First-principles data

AlB3N4 [Pmm2], pressurized to 3 GPa
functional: PET-OMAD-S+D3(BJ) (machine-learned potential)
volume: 9.0 Å³/atom

Ta3NbTi2C6 [C2], at 10 GPa
functional: PBE
lattice constant a: 5.372 Å
lattice constant b: 9.304 Å
lattice constant c: 5.373 Å
density: 10.54 g/cm³
mean distance to the nearest neighbour: 2.173 Å
shortest distance from C to its first shell of neighbours: 2.157 Å

Ti3Nb2Al11 [P4mm]
functional: PBEsol
volume: 15.6 Å³/atom

tantalum disulphide, free-standing 2D crystal
functional: PBEsol
remark: without LO-TO splitting
highest zone-center phonon frequency: 393 cm-1

Ni2HfTiO6 [R3], +1.6% biaxial strain in the (0001) plane, other dimensions held
functional: LDA+U
net magnetic moment: 0.40 μB/atom

rock salt silver monochloride
functional: LDA
hole mass (harmonic mean over directions): 0.577 m_e

Sc4Ni7Si2 [Pbam]
functional: PBE
formation energy: -0.61 eV/atom

ordered Mg0.75Zn0.25O [Cmmm], [100] axis strained uniaxially by +0.5%
functional: rigid-ion Morse (force field)
volume: 9.4 Å³/atom

YLuTa2O8 [C2]
functional: MACE-MPA-0 (machine-learned potential)
lowest optical phonon at the zone centre (negative if imaginary): 99.28 cm⁻¹

sodium acid fluoride [R-3m]
functional: PBE+D4
formation energy: -2.29 eV/atom
measured: formation enthalpy = -920.5 kJ/mol, or -2.385 eV/atom (298.15 K, evaluated thermochemical table)

disilicon dinitride oxide [Cmc21], +2.4% strain along the [100] axis, no transverse cell relaxation
functional: HSE06@PBE
calculated smallest direct gap: 6.311 eV

HfZrGe2O8 [I-4], -3% biaxial strain in the (001) plane
functional: r2SCAN
volume: 10.0 Å³/atom

ordered HgSe0.5Te0.5 [R3m]
functional: PBE
density: 7.447 g/cm³
mean distance to the nearest neighbour: 2.754 Å
lattice constant a: 4.577 Å
lattice constant c: 22.40 Å
shortest distance from Hg to another atom: 2.699 Å

KAg2BN2 [I4/mmm]
functional: PBEsol
calculated band gap: 0.00 eV

wurtzite zinc monoselenide [P63mc], (10-10) plane strained biaxially by +2.4%, remaining dimensions unchanged
functional: PBE
calculated smallest direct gap: 0.923 eV
measured: unstrained ZnSe (wurtzite, P63mc): band gap = 2.8 eV (0 K, direct)

wurtzite InN [P63mc], -1.5% biaxial strain in the (10-10) plane
functional: PBE
energy relative to the unstrained cell: 5.101 meV/atom
mean in-plane stress, positive in tension: -3.199 GPa

AlB2N3 [R-3c]
functional: rev-vdW-DF2
calculated smallest direct gap: 2.894 eV

HgNi2As2O8 [Fddd]
functional: PBE+U
volume: 13.4 Å³/atom

EuCo3Ni2P3 [Cmcm]
functional: PBE+U
calculated gap between filled and empty bands at the mesh's k-points, which can be wider than the band gap (0 if under 0.1 eV): 0.00 eV

ZrTaNbN3 [Amm2], [100] axis strained uniaxially by -1.5%
functional: PBEsol
longest distance from Zr to its first shell of neighbours: 2.279 Å
mean transverse strain: 0.357 %

CuFeF4 [Cmmm]
functional: PBE
largest spin moment on one atom: 3.916 μB

rutile tin(IV) oxide, (001) plane strained biaxially by +2%, remaining dimensions unchanged
functional: rigid-ion Morse (force field)
energy relative to the unstrained cell: 13.81 meV/atom
mean in-plane stress, positive in tension: 8.766 GPa

Zr4Co7Ge6 [Im-3m], -1.6% biaxial strain in the (001) plane
functional: PBEsol
density: 8.721 g/cm³
mean distance to the nearest neighbour: 2.461 Å
shortest distance from Co to its first shell of neighbours: 2.372 Å
longest distance from Co to its first shell of neighbours: 2.517 Å
strain normal to the (001) plane: 1.315 %

theta-tantalum(III) nitride [P-6m2], -0.5% (0001) biaxial strain
functional: PBE
density of states within about 0.2 eV of the Fermi level: 0.033 states/eV per atom
energy relative to the unstrained cell: 1.548 meV/atom
mean in-plane stress, positive in tension: -4.013 GPa